Experimentally, Fe0.5Cu0.5 (alloy, Fm-3m) has an ordered moment of 2.35 μB (for Fe, low-temperature saturation magnetization). Calculations on tetragonal CuFe (space group P4/mmm, #123) with PBEsol yield an elastic modulus C12 of 53.83 GPa, an elastic modulus C13 of 158.9 GPa, an elastic modulus C33 of 239.4 GPa, an elastic modulus C44 of 109.3 GPa, a maximum spin magnetic moment on a single atom of 2.438 μ_B and a Poisson's ratio (Voigt–Reuss–Hill average) of 0.338.
Calculations on tetragonal AgCo (space group P4/nmm, #129) with PBEsol yield an elastic modulus C12 of 83.37 GPa, an elastic modulus C13 of 130.8 GPa, an elastic modulus C33 of 186.2 GPa, an elastic modulus C44 of 68.73 GPa, a maximum spin magnetic moment on a single atom of 1.650 μ_B and a Poisson's ratio (Voigt–Reuss–Hill average) of 0.337.
With PBE, we obtain for CoPtAl2 (space group P4/mmm) an elastic modulus C12 of 163.6 GPa, an elastic modulus C13 of 150.1 GPa, an elastic modulus C33 of 254.4 GPa, an elastic modulus C44 of 104.0 GPa, a maximum spin magnetic moment on a single atom of 0.781 μ_B and a Poisson's ratio (Voigt–Reuss–Hill average) of 0.334.
Calculations on rhombohedral AsBrCr (space group R3m, #160) with PBEsol yield an elastic modulus C12 of 24.89 GPa, an elastic modulus C13 of 22.02 GPa, an elastic modulus C33 of 86.21 GPa and an elastic modulus C44 of 19.41 GPa.
With PBE, we obtain for VNiSi (space group F-43m) an elastic modulus C12 of 129.9 GPa, an elastic modulus C44 of 86.01 GPa and a maximum spin magnetic moment on a single atom of 0.807 μ_B.
With PBE, we obtain for Fe2CoPd (space group P4/mmm) an elastic modulus C12 of 88.40 GPa, an elastic modulus C13 of 150.0 GPa, an elastic modulus C33 of 239.7 GPa, an elastic modulus C44 of 93.04 GPa and a maximum spin magnetic moment on a single atom of 2.856 μ_B.
Measurements on Fe (Im-3m) find a C12 of 146 GPa (α, 298 K) and a C44 of 116 GPa (α, 298 K). Calculations on bcc Fe (space group Im-3m) with PBEsol (remark: doubtful) yield an elastic modulus C12 of 172.5 GPa and an elastic modulus C44 of 126.7 GPa.
With PBEsol, we obtain for tetragonal AsCdCo (space group P4/nmm, #129) an elastic modulus C12 of 81.51 GPa, an elastic modulus C13 of 76.52 GPa, an elastic modulus C33 of 184.3 GPa, an elastic modulus C44 of 26.91 GPa, a Poisson's ratio (Voigt–Reuss–Hill average) of 0.347 and a polycrystalline P-wave velocity of 4.313 km s⁻¹.
Calculations on tetragonal CoMnTiV (space group P4mm, #99) with PBE yield an elastic modulus C12 of 121.0 GPa, an elastic modulus C13 of 130.9 GPa, an elastic modulus C33 of 317.9 GPa, an elastic modulus C44 of 68.32 GPa, a Poisson's ratio (Voigt–Reuss–Hill average) of 0.320 and a polycrystalline P-wave velocity of 6.569 km s⁻¹.
With LDA, we obtain for tetragonal MnS2Zn (space group P4/mmm, #123) an elastic modulus C12 of 53.68 GPa, an elastic modulus C13 of 48.79 GPa, an elastic modulus C33 of 179.7 GPa, an elastic modulus C44 of 39.85 GPa, a maximum spin magnetic moment on a single atom of 3.530 μ_B and a Poisson's ratio (Voigt–Reuss–Hill average) of 0.255.
With PBE, we obtain for tetragonal Al2CoRh (space group P4/mmm, #123) an elastic modulus C12 of 129.7 GPa, an elastic modulus C13 of 125.0 GPa, an elastic modulus C33 of 317.9 GPa, an elastic modulus C44 of 122.0 GPa, a maximum spin magnetic moment on a single atom of 0.308 μ_B and a Poisson's ratio (Voigt–Reuss–Hill average) of 0.258.
Calculations on trigonal Co2Rh (space group P-3m1, #164) with PBE yield an elastic modulus C12 of 144.0 GPa, an elastic modulus C13 of 114.3 GPa, an elastic modulus C33 of 400.1 GPa, an elastic modulus C44 of 89.37 GPa, a maximum spin magnetic moment on a single atom of 1.810 μ_B and a Poisson's ratio (Voigt–Reuss–Hill average) of 0.284.
Calculations on tetragonal Al2CoCu (space group P4/mmm, #123) with PBE yield an elastic modulus C12 of 101.0 GPa, an elastic modulus C13 of 123.0 GPa, an elastic modulus C33 of 167.6 GPa, an elastic modulus C44 of 113.3 GPa and a maximum spin magnetic moment on a single atom of 0.536 μ_B.
With PBEsol, we obtain for MoFePt2 (space group P4/mmm) an elastic modulus C12 of 87.17 GPa, an elastic modulus C13 of 180.9 GPa, an elastic modulus C33 of 405.2 GPa, an elastic modulus C44 of 156.8 GPa, a maximum spin magnetic moment on a single atom of 2.905 μ_B and a Poisson's ratio (Voigt–Reuss–Hill average) of 0.274.